{"compound": "GaAlB2N4", "space_group": "P3m1", "method": "GLLB-SC", "computed bandgap energy [eV]": 4.4}
{"compound": "C (carbon)", "system": "two-dimensional crystal, uniaxially strained in-plane by +2%, normal to a shortest lattice vector", "method": "GGA-PBEsol", "strain energy [meV per atom]": 9.906, "2D uniaxial stress σ (positive in tension) [N/m]": 6.675}
{"compound": "SnSi11", "space_group": "Cm", "method": "GGA-PBE", "cell volume per atom [A^3/atom]": 22}
{"compound": "LaYAl2O6", "space_group": "P-3m1", "system": "on the lattice of LaScAl2O6", "method": "GGA-PBE", "directionally averaged hole effective mass (harmonic mean) [m₀]": 1.730}
{"compound": "W2Nb2Se7Te", "space_group": "Pm", "method": "r²SCAN+D3(BJ)", "calculated density [g cm⁻³]": 7.808, "mean distance to the closest neighbouring atom [Å]": 2.558, "unit cell dimension a [Å]": 5.904, "b [Å]": 3.408, "cell parameter along the c axis [Å]": 13.04, "conventional-cell β [°]": 90.13}
{"compound": "CuNiRh4S8", "space_group": "F-43m", "method": "r²SCAN", "near-Fermi-level density of states (DOS, window half-width ≈ 0.4 eV) [states/eV per atom]": 0.591}
{"compound": "PbSi5C4Ge2", "space_group": "P3m1", "method": "GGA-PBEsol", "formation enthalpy [eV atom⁻¹]": 0.4}
{"compound": "BaLa3As3S", "space_group": "P-6m2", "method": "MACE-MPA-0 (machine-learned potential)", "remark": "doubtful: the cell is unstable against strain in DFT", "second-order elastic constant C11 [GPa]": 63.18, "second-order elastic constant C12 [GPa]": 66.65, "second-order elastic constant C13 [GPa]": 17.27, "second-order elastic constant C33 [GPa]": 90.20, "second-order elastic constant C44 [GPa]": 18.85}
{"compound": "HgZnSeTe", "space_group": "R3m", "system": "-3% biaxial strain in (10-10), no Poisson relaxation", "method": "GGA-PBEsol", "lowest zone-centre optic mode frequency (negative when imaginary) [cm^-1]": 13.03}
{"compound": "Co2HfSi2", "space_group": "I4/mmm", "method": "GGA-PBE", "ρλ along the c-axis [10⁻¹⁶ Ω m²]": 8.276}
{"compound": "MgGePBi", "space_group": "R3m", "system": "-0.8% uniaxial strain along [1-100]", "method": "GGA-PBE", "cell volume per atom [A^3/atom]": 26}
{"compound": "Zn2GeSiN4", "space_group": "P21", "system": "-0.5% (001) biaxial strain", "method": "GGA-PBE", "cell volume per atom [A^3/atom]": 11}
{"compound": "In8Te2Se3S3", "space_group": "P3m1", "system": "+1.6% strain applied along the [1-100] axis", "method": "PBE+D3(BJ)", "unit cell dimension a [Å]": 4.097, "cell parameter along the c axis [Å]": 33.24, "calculated density [g cm⁻³]": 5.231, "mean distance to the closest neighbouring atom [Å]": 2.667, "distance from selenium to the closest atom in its first coordination shell [Å]": 2.667, "first-shell Se bond distance (max.) [Å]": 2.680}
{"compound": "InGaAl2N4", "space_group": "Pm", "method": "DFT-LDA", "me* [m₀]": 0.21}
{"compound": "In3GaTe2S2", "space_group": "P3m1", "system": "+0.75% biaxial strain in the (0001) plane", "method": "r²SCAN", "computed direct gap Eg,dir [eV]": 0.776}
{"compound": "Ti5MoIr6", "space_group": "Pm", "system": "+0.75% (010) biaxial strain", "method": "PET-OMAD-S (machine-learned potential)", "cell volume per atom [A^3/atom]": 15}
{"compound": "HfZr3O8", "space_group": "P-4m2", "system": "-0.8% (001) biaxial strain", "method": "GGA-PBEsol", "lattice strain Δd/d0 of the (001) planes [%]": 0.356}
{"compound": "HfZrTiN3", "space_group": "P3m1", "system": "+1.6% (0001) biaxial strain", "method": "r²SCAN", "unit cell dimension a [Å]": 3.209, "cell parameter along the c axis [Å]": 15.21, "calculated density [g cm⁻³]": 8.807, "mean distance to the closest neighbouring atom [Å]": 2.231, "distance from nitrogen to the closest atom in its first coordination shell [Å]": 2.177, "first-shell N bond distance (max.) [Å]": 2.316}
{"compound": "chalcopyrite cadmium silicon diphosphide", "system": "keeping the CdGeP2 lattice", "expt.": "unstrained CdSiP2 (I-42d): smallest direct gap = 2.71 eV (300 K, reflectance spectra)", "method": "mBJ", "computed direct gap Eg,dir [eV]": 2.310}
{"compound": "Hf2S2SeTe", "space_group": "P3m1", "system": "keeping the Mo2S2SeTe lattice", "method": "rev-vdW-DF2", "near-Fermi-level density of states (DOS, window half-width ≈ 0.2 eV) [states/eV per atom]": 0.723}
{"compound": "Si2SnGe", "space_group": "P31m", "system": "-1% biaxial strain in the (0001) plane", "method": "GGA-PBEsol", "remark": "doubtful: the gap is so narrow that the bands may be crossed or inverted", "computed bandgap energy [eV]": 0.1}
{"compound": "Al4TeSe2S", "space_group": "P3m1", "method": "DFT-LDA", "directionally averaged hole effective mass (harmonic mean) [m₀]": 0.305}
{"compound": "Y3Si6N11", "space_group": "P4bm", "system": "at 9 GPa", "method": "r²SCAN", "unit cell dimension a [Å]": 9.722, "cell parameter along the c axis [Å]": 4.752, "calculated density [g cm⁻³]": 4.357, "mean distance to the closest neighbouring atom [Å]": 1.795, "distance from yttrium to the closest atom in its first coordination shell [Å]": 2.333, "first-shell Y bond distance (max.) [Å]": 2.480}
{"compound": "CrFeAl2Ge2", "space_group": "P-4m2", "method": "GGA-PBEsol", "computed bandgap energy [eV]": 0.0}
{"compound": "KSbCrO4", "space_group": "R-3", "method": "r²SCAN", "largest on-site spin moment [Bohr magnetons]": 2.870}
{"compound": "CsSnClI2", "space_group": "P4/mmm", "system": "at 4 GPa", "method": "PBEsol+D3(BJ)", "cell volume per atom [A^3/atom]": 35}
{"compound": "MgZnO2", "space_group": "R-3m", "system": "+0.5% strain applied along the [11-20] axis", "method": "GGA-PBEsol", "static k value": 17}
{"compound": "α-quartz silicon(IV) oxide", "system": "+2% strain applied along the [0001] axis", "expt.": "unstrained SiO2 (P3121): volume = 12.62 Å³/atom (diffraction)", "method": "non-SCC DFTB (tight binding)", "cell volume per atom [A^3/atom]": 13}
{"compound": "CdPbO2", "system": "two-dimensional crystal, both in-plane lattice constants changed by +1%", "method": "PBE+D3", "remark": "doubtful", "ionization potential (IP) [eV]": 4.0}
{"compound": "Au3AsS3", "space_group": "R3c", "method": "GGA-PBEsol", "lowest zone-centre optic mode frequency (negative when imaginary) [cm^-1]": 29.04, "average high-frequency dielectric constant": 12.00, "isotropically averaged refractive index n(λ → ∞)": 3.465}
{"compound": "CrTiN2", "space_group": "P4/mmm", "method": "SevenNet-l3i5 (machine-learned potential)", "lowest zone-centre optic mode frequency (negative when imaginary) [cm^-1]": 120.5}
{"compound": "Pt2Au2CdGe", "space_group": "P-6m2", "method": "MACE-MPA-0 (machine-learned potential)", "K0 [GPa]": 135}